Simulation summary

orthorhombic AlBiGaInSb4 (space group Aem2) was studied in r²SCAN, where its ΔE_f equals 0.0 eV per atom. rhombohedral AgAsSe2 (space group R-3m) was studied in PBE, where its density of states within about 0.2 eV of the Fermi energy equals 0.147 states/eV per atom. Within rSCAN, trigonal Ge2In2O5 (space group P-3m1) (at the lattice parameters of Ge2Ga2O5) is found to have a calculated min. direct gap of 1.101 eV. Within PBEsol, niningerite (MgS) is found to have a ρ of 2.697 g cm⁻³, an average nearest-neighbor distance of 2.589 Å, an a of 5.178 Å and a ⟨d⟩ from the S site to its 6 NNs of 2.589 Å. Experiment gives MgS (Fm-3m) a density of 2.68 g/cm³ (pycnometry) and a = 5.202 Å (NaCl type, 298 K). Within PET-OMat-S (machine-learned potential), InGa2P3 (space group Imm2) is found to have a Debye characteristic temperature from elastic data of 360.9 K. Within WC, trigonal Hg3S2Se (space group P-3m1) (at the lattice parameters of Pb3S2Se) is found to have a density of states within about 0.2 eV of the Fermi energy of 0.556 states/eV per atom. Within PET-MAD-S 1.6 (machine-learned potential), 4H-CSi (at 7.5 gigapascals) is found to have a volume per atom of 10 A^3/atom. As measured, CSi (R3m) at ambient pressure has a volume of 10.33 Å³/atom (diffraction). Within PBE, trigonal Co10CuNi (space group P3m1) is found to have a maximum site-projected spin moment of 1.766 μB. Within PBEsol, orthorhombic FeH2Zr (space group Cmmm) (at the lattice parameters of TiFeH2) is found to have a total magnetic moment per atom of 0.0 μB per atom. monoclinic AlGaLu2O6 (space group C2/m) was studied in MACE-MPA-0 (machine-learned potential), where its G_VRH equals 83.23 GPa and its Young's modulus E in the Hill approximation equals 215.9 GPa. rutile MoO2 (-3% [110] uniaxial strain, lateral dimensions fixed) was studied in LDA, where its total magnetic moment per atom equals 0.5 μB per atom. Within PBE, WPb2 (space group P6422) (on the lattice of WSn2) is found to have a C44 of 45.65 GPa, a Poisson's ratio (Hill) of 0.342, an aggregate compressional wave velocity V_P of 3.953 km/s, a transverse elastic wave velocity in the polycrystal of 1.936 km/s and a Debye characteristic temperature from elastic data of 238.8 K. cubic HgI (space group Fm-3m) was studied in LDA, where its density of states within about 0.2 eV of the Fermi energy equals 0.620 states/eV per atom and its average Fermi velocity equals 6.607 10⁵ m/s. trigonal NbS3Se3Sn2 (space group P3m1) (-4.5% (0001) biaxial strain) was studied in rev-vdW-DF2, where its density of states at the Fermi level equals 0.301 states/eV per atom, its strain energy equals 46.14 meV/atom and its mean biaxial stress (tension positive) equals -7.477 GPa. trigonal PtS2Se2Zr (space group P-3m1) (at the lattice parameters of TiPtS2Se2) was studied in rev-vdW-DF2, where its density of states within about 0.2 eV of the Fermi energy equals 0.208 states/eV per atom. Within PBEsol, cubic NbO3Sr is found to have a Poisson's ratio (Hill) of 0.302, an aggregate compressional wave velocity V_P of 7.193 km/s, a transverse elastic wave velocity in the polycrystal of 3.832 km/s and a Debye characteristic temperature from elastic data of 543.2 K. Within PET-OMAD-S (machine-learned potential), Sc2B3N5 (space group R3m) is found to have a lowest ω_opt(Γ) (< 0 if imaginary) of -203.5 1/cm. Within PBEsol, monoclinic CN7Ta8 (space group Pm) ([100] axis strained uniaxially by -3%) is found to have a volume per atom of 13 A^3/atom. hexagonal N4WZr3 (space group P-6m2) was studied in PBE, where its volume per atom equals 12 A^3/atom. Within PBE, hexagonal AuNdNiSi3 (space group P-6m2) is found to have a density of states within about 0.2 eV of the Fermi energy of 0.974 states/eV per atom, a spin polarisation near the Fermi level of 55.54 % and a maximum site-projected spin moment of 3.116 μB. Within PBEsol, Pt2ZnAg (space group P4/mmm) (-3% biaxial strain in the (001) plane, other dimensions held) (remark: doubtful) is found to have an average Fermi velocity of 5.243 10⁵ m/s. D022 Al3Ta (+2% [110] uniaxial strain, lateral dimensions fixed) was studied in EAM (force field), where its strain energy equals 4.233 meV/atom and its σ (uniaxial, tension positive) equals 3.823 GPa. Within PBE, tetragonal GaInSeTe (space group P4/mmm) is found to have a ΔE_f of -0.3 eV per atom. Within PBEsol, antiperovskite CCo3Sn (+2.4% (001) biaxial strain) is found to have a total magnetic moment per atom of 0.4 μB per atom.